First-principles data

Li2Ga3AlIn2 in Immm by HSE06 (remark: without LO-TO splitting) => highest-frequency Γ mode without LO–TO splitting 326 1/cm
MgLaNi₂Ga₂ in P-3m1, +1.6% (0001) biaxial strain by PBEsol => atomic volume 18 Å³ per atom
La2NiPdZn in Imm2 by r2SCAN+rVV10 => computed band gap 0.0 eV
VWS3Se in R3m, on the lattice of NbWS3Se by rev-vdW-DF2 => density of states within about 0.2 eV of the Fermi energy 0.295 states/eV per atom, spin polarization around the Fermi energy -51.37 %, largest on-site spin moment 0.750 Bohr magnetons
Na₂AgTlF₆ in R3, under 5 GPa by r²SCAN => atomic volume 13 Å³ per atom
Pb₂Ge₃C in Cm, fixed Sn₂Ge₃C cell by AM05 => density of states within about 0.2 eV of the Fermi energy 0.102 states/eV per atom
C₁₀H₂₀MgO₁₂ in P-1, under 0.5 GPa by r2SCAN+D3(BJ) => computed lowest direct band-gap energy E_dir 3.372 eV
MnSeO4 in Cmcm, -0.75% biaxial strain in the (001) plane by PBEsol => largest on-site spin moment 4.428 Bohr magnetons, elastic strain energy 0.715 meV atom⁻¹, mean in-plane normal stress in the tension-positive convention -0.963 GPa [measured: unstrained MnSeO4 (α, NiSO4 type, Cmcm): ordered moment = 4.76 μB (for Mn, 5 K, neutron diffraction)]
MgCdHg2Se4 in P-1, +1.2% biaxial strain in the (010) plane by r²SCAN => reciprocal of the direction-averaged inverse hole effective mass 0.818 m₀, elastic strain energy 0.742 meV atom⁻¹, mean in-plane normal stress in the tension-positive convention 0.430 GPa
W₅Mo₃ in P4/mmm by EAM (force field) => K0 290 GPa
Ni₅Al₆ in Immm by r2SCAN+rVV10 => atomic volume 12 Å³ per atom
Fe₃Zn in R-3m by PBEsol => D_calc 8.881 g/cm^3, average distance from each atom to its closest neighbor 2.426 Å, cell length a 2.479 Å, cell length c 24.55 Å, ⟨d⟩ from the Fe site to its 12 NNs 2.473 Å
V₂Mn₃Au in P6₃/mmc by MACE-MPA-0 (machine-learned potential) (remark: without LO-TO splitting) => highest-frequency Γ mode without LO–TO splitting 258 1/cm
H₆InGaN₂F₆ in Cm, -1% (001) biaxial strain by r²SCAN => atomic volume 10 Å³ per atom
CBrN in I4mm by N12 (remark: doubtful: it includes the strain energy of another functional's geometry) => ΔHf 0.4 eV per atom [measured: CBrN (Pmmn): formation enthalpy = 33.58 kcal/mol (298 K)]
CoInSn in F-43m by LDA => atomic volume 18 Å³ per atom
FePtPdNi in I-4m2 by SevenNet-l3i5 (machine-learned potential) => atomic volume 13 Å³ per atom
MoTe₂ in P-6m2, under 2 GPa by AK13 (remark: doubtful) => refractive index n (λ = 589 nm) 4.151 [measured: MoTe2 (2H, P63/mmc) at ambient pressure: refractive index = 3.3 (at 1550 nm, along c, spectroscopic ellipsometry)]
Pb₂GeSiP₄ in I-4 by r²SCAN => atomic volume 23 Å³ per atom
VPt₂Se₃Te₃ in Cm by r2SCAN+rVV10 => density of states within about 0.2 eV of the Fermi energy 0.356 states/eV per atom, spin polarization around the Fermi energy 30.84 %, largest on-site spin moment 1.841 Bohr magnetons
Ti3MoPb2 in Cmmm by r²SCAN => D_calc 9.753 g/cm^3, average distance from each atom to its closest neighbor 2.814 Å, cell length a 4.543 Å, b-axis lattice constant 13.26 Å, cell length c 3.698 Å, ⟨d⟩ from the Pb site to its 14 NNs 3.113 Å
IrCo₂RuSi₄ in Pmmm, under 10 GPa by r²SCAN => computed band gap 0.0 eV
Ta2PdNi3Al2 in P3m1 by EAM (force field) (remark: without LO-TO splitting) => highest-frequency Γ mode without LO–TO splitting 318 1/cm
MnFe₃PtNi₃ in Cm, [010], [001] shear strain component = +1.2% by MACE-MPA-0 (machine-learned potential) (remark: not the ground state) => elastic strain energy 0.509 meV atom⁻¹, shear stress component 1.116 GPa